ZnPd₂In (P4/mmm) was studied in DFT-LDA, where its volume equals 15 Å³/atom.
Within PET-OMat-S (machine-learned potential), LuScC3N6 (Cm) is found to have a volume of 12 Å³/atom.
Within r2SCAN+D4, BaSeBr (Immm) (remark: doubtful: it includes the strain energy of another functional's geometry) is found to have an E_f of -2.2 eV atom⁻¹.
Hf₂N (dihafnium nitride) (I4₁/amd) was studied in DFT-LDA, where its E_f equals -1.5 eV atom⁻¹.
Within PBEsol+DMFT, FeCo₅Ga₂ (I4/mmm) is found to have a largest screened d-shell local moment in the paramagnetic phase of 2.519 μB and a maximum instantaneous local moment of a d shell of 2.752 μB.
CaPb2Nb3O9 (P-3m1) was studied in vdW-DF-C09, where its electronic density of states near the Fermi level (within about 0.4 eV) equals 0.346 states/eV per atom.
Within HSE12s+SOC, Ni₂Ag₂In₅Bi (P3m1) is found to have a calculated E_g of 0.0 eV.
Within mBJ, YbSbO4 (I41/amd) (remark: doubtful) is found to have a hole conductivity effective mass (directional harmonic mean) of 2.181 m0.
A sheet of CdBr2 (-1% uniaxial strain in its plane, at right angles to a shortest lattice vector) was studied in DFT-LDA, where its strain energy per atom equals 0.391 meV/atom and its σ_2D (uniaxial, tensile positive) equals -0.284 N/m.
BiSe₂ (bismuth diselenide) (C2/m) (-0.75% equibiaxial strain in (001)) was studied in GFN1-xTB (tight binding), where its strain energy per atom equals 1.205 meV/atom and its average in-plane stress (σ_xx + σ_yy)/2 (tensile > 0) equals -1.107 GPa.
Experiment gives unstrained PbTe (Fm-3m) a band gap of 0.3 eV (298 K). Within HSE, B1 lead(II) telluride (+3.6% shear, axes [110] and [001]) is found to have a calculated E_g of 0.9 eV.
NiAgIn₄ (P4/mmm) was studied in HSE, where its calculated E_g equals 0.0 eV.
Within HSE, Sn₅S₂Se₂Te (R3m) (+0.8% equibiaxial strain in (101̄0)) is found to have a unit-cell edge length c of 53.57 Å, a ρ of 5.669 g cm⁻³, an average distance from each atom to its closest neighbor of 2.848 Å, a minimum distance from S to its nearest neighbors of 2.761 Å, a maximum first-shell S–neighbour separation r_max of 3.163 Å and an ε_zz (z normal to the (101̄0) plane) of -0.610 %.
Ca₃Lu₃As₂PS₃ (Cm) was studied in r²SCAN, where its hole conductivity effective mass (directional harmonic mean) equals 0.370 m0.
Ge2Te5 (C2/m) (+1.8% shear strain between [100] and [010]) was studied in r²SCAN, where its strain energy per atom equals 0.452 meV/atom and its shear stress component equals 0.240 GPa.
CsRbZn₂Bi₂ (P4mm) was studied in GGA-PBEsol, where its bulk elastic modulus equals 17 GPa.
ReCo₃ (P6₃/mmc) was studied in HSE (remark: doubtful), where its volume equals 12 Å³/atom.
OsGa₂ (Fddd) was studied in SOGGA11-X, where its calculated direct gap E_g,dir equals 3.324 eV.
Within EV93, Pb₅HgSe₆ (C2/m) is found to have a calculated E_g of 0.4 eV.
C₅H₁₀CdN₄O₄S₂ (P2₁2₁2₁) was studied in PBEsol+D3(BJ), where its volume equals 10 Å³/atom.
Fe₂Sn (P6₃/mmc) was studied in r²SCAN, where its magnetization M equals 1.6 Bohr magnetons per atom.
When PbWO4 (I41/a) is measured, the volume is 14.87 Å³/atom (1 K, diffraction). Within HSE, scheelite-type lead(II) tungstate is found to have a volume of 15 Å³/atom.
Within rev-vdW-DF2, Zr2TiVS8 (P-3m1) is found to have a volume of 20 Å³/atom.
LiCa₂AgCl₆ (R3) was studied in r2SCANh, where its calculated E_g equals 5.1 eV.